Within PBEsol, Fe2In3 (space group No. 164) is found to have a density of states within about 0.2 eV of the Fermi energy of 0.558 states/eV per atom, a spin polarization ratio near the Fermi energy of -48.51 %, a G_H of 32.29 GPa, a VRH-averaged elastic modulus E of 86.83 GPa, a C11 of 134.5 GPa and a C12 of 101.8 GPa.

CsRhS2 (space group No. 160) was studied in DD-r2SCANH, where its calculated E_g^dir equals 2.308 eV.

Within PBEsol+DMFT, ordered W0.5Mo0.5S2 (space group No. 38) is found to have a maximum long-time d-shell magnetic moment in the paramagnetic phase of 0.000 μB and a largest instantaneous d-shell magnetic moment of 1.720 μB.

SrAcFeO4 (space group No. 107) (spins up-up-down) was studied in N12 (remark: doubtful), where its energy referenced to the calculation started from parallel spins equals 191.1 meV per Fe atom.

A sheet of Ge2Bi2Se5 was studied in r²SCAN, where its electron effective mass m* equals 0.13 mₑ.

BiTe2Cl4 (space group No. 2) was studied in GLLB-SC, where its calculated E_g^dir equals 2.206 eV.

Mn5Al6 (space group No. 71) was studied in LDA, where its density of states within about 0.4 eV of the Fermi energy equals 0.690 states/eV per atom, its spin polarization ratio near the Fermi energy equals -45.28 % and its largest local magnetic moment (spin contribution) equals 2.790 μB.

Within EAM (force field), Co3Pt2Pd2Ni (space group No. 115) (remark: without LO-TO splitting) is found to have an ω_max(Γ) of 258 cm-1.

Within r²SCAN, Sr2UCu2S5 (space group No. 12) (+4.5% shear strain between [001] and [010]) is found to have a magnetization M of 0.20 μ_B/atom.

Within WC, orthorhombic SrCuO2 (at 15 GPa) is found to have a calculated band gap of 0.00 eV. Experimentally, SrCuO2 (Cmcm) has an optical gap of 1.42 eV (roughly, for light polarised along the Cu–O chains, at 300 K, by optical absorption and photoreflectance, on a single crystal).

Within PBEsol, Mn2Ag2AsS6 (space group No. 12) (spins ferromagnetic) is found to have a calculated band gap of 0.00 eV.

Within r2SCAN+D3(BJ), LuScH2Br4 (space group No. 174) is found to have a harmonic mean of the directional hole effective masses of 1.367 mₑ and an energy relative to the P-6m2 ordering of -1.726 meV/atom.